First-principles data

Q: What does HSE06 hybrid DFT give for chalcopyrite silver aluminum selenide (remark: doubtful: it includes the strain energy of another functional's geometry)?
A: The formation enthalpy is -0.77 eV per atom.

Task: estimate the HSE06 hybrid DFT result for CsAuS (space group Cmcm, orthorhombic).
Answer: cell volume per atom 35.3 Å^3/atom

Q: What does DFT (PBEsol) give for Ba2MnP2O8 (space group C2/m)?
A: The effective mass of electrons is 1.83 m_0.

Q: What does GFN1-xTB (tight binding) give for Cu4CdHgCl8 (space group Amm2) (remark: doubtful)?
A: The hole effective mass (harmonic mean over directions) is 4.691 m_0.

Task: estimate the r2SCAN+D3(BJ) result for Ti4SnS7Se3 (space group P3m1) (on the lattice of Hf4SnS7Se3).
Answer: mean NN distance 2.519 angstrom and mean Ti-site bond distance (CN = 6) 2.509 angstrom

Q: What does DD-PBE0 give for NaGaCl₃Br (space group P1, triclinic) (on the lattice of AgGaCl3Br)?
A: The calculated minimum vertical band gap is 7.423 eV.

Q: What does PET-MAD-S 1.6 (machine-learned potential) give for W4Mo3 (space group R-3m) (+2.4% biaxial strain in the (0001) plane)?
A: The E_strain is 21.41 meV per atom and the half-trace of the in-plane stress tensor (compression negative) is 8.961 GPa.

Task: estimate the DFT-LDA result for ordered GaTe₀.₂₅Se₀.₇₅ (space group P6₃mc, hexagonal) (+0.5% uniaxial strain along [1-100]).
Answer: cell volume per atom 25.2 Å^3/atom

Task: estimate the BEEF-vdW result for EuNiPb3 (space group I4mm) (remark: doubtful: it includes the strain energy of another functional's geometry).
Answer: formation enthalpy -0.14 eV per atom

Q: What does PET-OMat-S (machine-learned potential) give for Co2AuSn (space group P4/mmm) (+1% biaxial strain in the (100) plane) (remark: without LO-TO splitting)?
A: The top zone-centre optical mode is 217 cm⁻¹.

Q: What does r2SCAN meta-GGA give for Ge₃Si₄C₃ (space group R3m, rhombohedral)?
A: The cell volume per atom is 15.0 Å^3/atom.

Task: estimate the DFT (PBEsol) result for Mg₂V₃O₈ (space group C2/m, monoclinic) (+3% biaxial strain in the (001) plane).
Answer: calculated energy band gap 0.00 eV

Task: estimate the r2SCAN meta-GGA result for ordered Ga₀.₄Sc₀.₆N (space group C2/m, monoclinic) (+2% biaxial strain in the (010) plane) (remark: doubtful).
Answer: effective mass of electrons 0.49 m_0

Task: estimate the PET-OMat-S (machine-learned potential) result for Rb₂LaBiTe₄ (space group P2/m, monoclinic) (at 1 GPa).
Answer: cell volume per atom 39.4 Å^3/atom

Q: What does DFT-LDA give for Sn₂PtS₃Se₃ (space group P3m1, trigonal)?
A: The effective mass of electrons is 0.40 m_0.

Q: What does rev-vdW-DF2 give for SeS2 (space group P-3m1)?
A: The length of lattice vector a is 3.568 angstrom, the cell parameter along the c axis is 5.703 angstrom, the mass density is 3.779 g cm⁻³ and the mean NN distance is 2.539 angstrom.

Task: estimate the r2SCAN meta-GGA result for PbHgSTe (space group R3m, rhombohedral) (at 0.5 GPa).
Answer: cell volume per atom 27.3 Å^3/atom

Task: estimate the DFT (PBEsol) result for Nd2InNO3 (space group I4mm).
Answer: maximum local spin moment 2.857 μB

Task: estimate the rev-vdW-DF2 result for AsCl3 (space group P21/c) (at 8 GPa).
Answer: mass density 3.674 g cm⁻³, mean NN distance 2.241 angstrom and mean As-site bond distance (CN = 4) 2.391 angstrom

Q: What does r2SCAN meta-GGA give for Al₂FeCu₂ (space group I4/mmm, tetragonal)?
A: The cell volume per atom is 11.9 Å^3/atom.

Task: estimate the r2SCAN meta-GGA result for NaPbCoH₆ (space group F-43m, cubic).
Answer: formation enthalpy -0.05 eV per atom

Q: What does DFT-LDA give for AgIr2Cu21 (space group P2/m)?
A: The density of states N(E) averaged over approximately EF ± 0.4 eV is 0.445 states/eV per atom.

Q: What does DFT (PBEsol) give for β-lithium phosphate (space group Pmn2₁, orthorhombic) (-1% uniaxial strain along [100])?
A: The length of lattice vector a is 6.036 angstrom, the cell length b is 5.247 angstrom, the cell parameter along the c axis is 4.853 angstrom, the mass density is 2.502 g cm⁻³, the mean NN distance is 1.692 angstrom and the shortest P–neighbor distance in the first coordination shell is 1.551 angstrom.
Experiment gives Li3PO4 (Pmn21) a = 6.13, c = 4.87 Å (powder X-ray diffraction, on the paper's own axes). Experiment gives unstrained Li3PO4 (lithiophosphate, Pmn21) a density of 2.46 g/cm³ (measured specific gravity).

Q: What does HSE06 hybrid DFT give for TiGe2O6 (space group P-31m) (on the lattice of ZrGe2O6)?
A: The calculated minimum vertical band gap is 3.639 eV.